Simulation summary

crystal, symmetry, system, method, remark, result, measured
ordered Ga0.5Al0.5Sb, P-4m2, -, DFT-LDA, -, volume 28 Å³/atom, -
W4S3Se5, P3m1, +1% biaxial strain in the (0001) plane, DFT-LDA, -, computed smallest direct gap 1.206 eV, -
AlBN2, R3m, -, DFT-LDA, -, bulk modulus 264 GPa, -
Mg2PBr, -, 2D sheet, WC, doubtful, ionization energy 4.4 eV, -
Mg-Cu-Zn compound MgCuZn, Imma, +2% uniaxial strain along [100], DFT (PBEsol), -, lattice constant a 5.094 Å; lattice constant b 5.036 Å; lattice constant c 6.974 Å; density 5.690 g/cm³; mean distance to the nearest neighbour 2.624 Å; shortest distance from Mg to its first shell of neighbours 2.874 Å, -
barium lead zinc sulfide (BaPb7Zn4S12), Pm, -, DFT (PBEsol), -, formation energy -0.8 eV/atom, -
Al4NPAs2, R3m, -, r2SCAN meta-GGA, -, formation energy -0.6 eV/atom, -
BC2N, P2221, -, DFT (PBE), -, lowest optical phonon at the zone centre (negative if imaginary) 687.7 cm⁻¹; mean electronic relative permittivity 5.653, -
ordered Ga0.5Al0.5P, P3m1, -, DFT (PBEsol), without LO-TO splitting, highest zone-center phonon frequency 444 cm-1, -
SrSiN2, P-6m2, -, rev-vdW-DF2, -, formation energy 0.9 eV/atom, -
β-gallium mononitride, -, -, PBE+D3(BJ)-ATM, -, mean electronic relative permittivity 6.022, "electronic permittivity 5.35 (zinc blende, single crystal, 300 K)"
ScBN2, P4/mmm, -, DFT-LDA, -, bulk modulus 229 GPa, -
CrOBr (chromium oxide bromide), -, "2D sheet, -3% biaxial strain in its plane", DFT (PBEsol), -, "hole mass (harmonic mean over directions) 0.516 m_e; largest spin moment on one atom 2.331 μB; energy relative to the unstrained cell 22.44 meV/atom; mean in-plane stress, positive in tension -6.119 N/m", -
aluminum antimonide (Al3Sb), I4/mmm, -, PBE+D3(BJ), "doubtful: differences from other cells or methods may come from unequal k-meshes, smearings or other settings", lowest optical phonon at the zone centre (negative if imaginary) -31.58 cm⁻¹, -
cubic antiperovskite Na3OI, -, +2.4% biaxial strain in the (001) plane, DFT (PBE), -, "energy relative to the unstrained cell 4.016 meV/atom; mean in-plane stress, positive in tension 1.262 GPa", -
SnCSe4, C2/m, -, DFT (PBE), -, density of states within about 0.4 eV of the Fermi level 0.382 states/eV per atom, -
GeSiCSn, Pmn21, -1.5% uniaxial strain along [100], DFT (PBEsol), -, longest distance from Si to its first shell of neighbours 1.866 Å; mean transverse strain 0.244 %, -
Hg5SeTe4, I4/mmm, -, rev-vdW-DF2, -, bulk modulus 49 GPa, -
ordered FeSe0.5Te0.5, P4mm, -1.2% biaxial strain in the (001) plane, DFT-LDA, -, "density of states within about 0.2 eV of the Fermi level 0.870 states/eV per atom; mean Fermi velocity 2.471 10⁵ m/s; spin polarisation near the Fermi level -18.77 %; largest spin moment on one atom 1.643 μB; energy relative to the unstrained cell 2.646 meV/atom; mean in-plane stress, positive in tension -2.263 GPa", -
perovskite MgCNi3, -, at 12 GPa, DFT (PBE), -, lattice constant a 3.743 Å; density 6.724 g/cm³; mean distance to the nearest neighbour 2.027 Å; shortest distance from Ni to its first shell of neighbours 1.872 Å; longest distance from Ni to its first shell of neighbours 1.872 Å; change in volume -5.866 %, "MgCNi3 (cubic antiperovskite, Pm-3m) at ambient pressure: a = 3.806 Å (powder)"
Ga4Al3P7, R3m, +1% biaxial strain in the (0001) plane, DFT (PBE), -, "energy relative to the unstrained cell 2.212 meV/atom; mean in-plane stress, positive in tension 1.808 GPa", -
strontium titanium tin oxide (Sr2TiSnO6), P4/mmm, -, MACE-MPA-0 (machine-learned potential), -, formation energy -2.8 eV/atom, -
cadmium indium hafnium oxide (CdIn2HfO6), P-6m2, -, r2SCAN meta-GGA, -, density 7.416 g/cm³; mean distance to the nearest neighbour 2.072 Å; lattice constant a 3.536 Å; lattice constant c 12.75 Å; mean distance from the Hf site to its 5 nearest neighbours 2.028 Å, -
HfRu2VO8, P-4m2, -, r2SCAN meta-GGA, -, density of states within about 0.4 eV of the Fermi level 0.644 states/eV per atom, -
Pb2CGe, P3m1, -, SevenNet-l3i5 (machine-learned potential), -, volume 26 Å³/atom, -
PbSnF4, C2221, +1% biaxial strain in the (010) plane, r2SCAN meta-GGA, -, volume 18 Å³/atom, -
In2NSb, R3m, -, DFT (PBEsol), -, density 6.455 g/cm³; mean distance to the nearest neighbour 2.343 Å; lattice constant a 3.881 Å; lattice constant c 21.62 Å; mean distance from the N site to its 4 nearest neighbours 2.260 Å, -
hcp lanthanum metal, P63/mmc, +2.4% uniaxial strain along [11-20], r²SCAN+D3(BJ), -, volume 37 Å³/atom, unstrained La (Fm-3m): volume 37.13 Å³/atom (diffraction)
CoPdGe, P4/nmm, on the lattice of TiPdGe, DFT (PBEsol), -, net magnetic moment 0.2 μB/atom, -
NaTiNBr, R3m, -1.5% biaxial strain in the (0001) plane, DFT (PBEsol), -, lattice constant a 3.260 Å; lattice constant c 20.14 Å; density 4.427 g/cm³; mean distance to the nearest neighbour 2.337 Å; shortest distance from N to its first shell of neighbours 2.015 Å; longest distance from N to its first shell of neighbours 2.015 Å, -
scandium yttrium gallium nitride (ScYGa2N4), Pm, -, PET-OMat-S (machine-learned potential), without LO-TO splitting, highest zone-center phonon frequency 655 cm-1, -
LiInO2 (lithium indate), R-3m, -, DFT-LDA, without LO-TO splitting, highest zone-center phonon frequency 498 cm-1, -